Computed values

| Crystal | Space group | System | Method | Remark | Result | lab value |
|---|---|---|---|---|---|---|
| cubic Cr$_4$AlCuS$_8$ | F$\bar{4}$3m | +1.5% biaxial (001) strain at constant perpendicular cell length | DFT-PBE | - | max. atomic spin moment m$_s$ 2.698 Bohr magnetons; strain energy 4.976 meV/atom; mean biaxial stress (tension positive) 2.912 GPa | unstrained Cr4AlCuS8 (F-43m): ordered moment 2.2 μB (for Cr, 2 K, powder neutron diffraction) |
| cubic boron nitride | F$\bar{4}$3m | at p = 3 GPa | DFT (r2SCAN) | - | hole effective mass (harmonic mean over directions) 0.502 mₑ | - |
| orthorhombic calcium pyroniobate | Cmc2$_1$ | - | DFT-PBEsol | doubtful | hole effective mass (harmonic mean over directions) 1.820 mₑ | - |
| W3PtS2Se6 | P3m1 | +4.5% shear strain between [1-100] and [0001] | PBE+D3(BJ) | - | density of states within about 0.4 eV of the Fermi energy 0.232 states/eV per atom; strain energy 2.412 meV/atom; tangential stress 0.831 GPa | - |
| rhombohedral Cr$_3$CuCs$_2$F$_{12}$ | R$\bar{3}$m | - | DFT (r2SCAN) | - | net magnetic moment μ 0.53 μ_B/atom | - |
| hexagonal ReTiS$_4$ | P$\bar{6}$m2 | - | rev-vdW-DF2 | - | mean atomic volume 18.3 Å³/atom | - |
| rhombohedral NbLi$_7$O$_6$ | R3 | - | DFT (r2SCAN) | - | electron band mass 2.77 mₑ | - |
| rhombohedral potassium metaniobate | R3m | - | DFT (r2SCAN) | - | formation energy -2.83 eV/atom | KNbO3 (orthorhombic perovskite, Amm2): formation enthalpy -1336 kJ/mol (powder, 298 K, oxide melt solution calorimetry with thermochemical cycle) |